Simulation summary

According to DFT-r2SCAN, tetragonal Sc4NiAl3 (space group P4/mmm, no. 123) has an optical absorption per unit volume of a small spherical particle in water between 400 and 700 nm of 15 μm²/μm³ and an optical absorption per unit volume of a small spherical particle in water between 700 and 1350 nm of 4.5 μm²/μm³.
According to DFT-HSE06, 2H-tungsten(IV) sulfide (space group P63/mmc, no. 194) has a computed E_gap of 1.57 eV. In the lab, it shows a band gap of 1.38 eV.
At the DFT-r2SCAN level, tetragonal Sr2MnRh4Sn3 (space group P-4m2, no. 115) shows an absolute value of the spin moment μS at the Mn site (SOC included) of 4.02 μB.
According to DFT-r2SCAN, Sr3H5F (space group Cmcm) has an energy spacing of the two uppermost valence bands of 1.01 eV.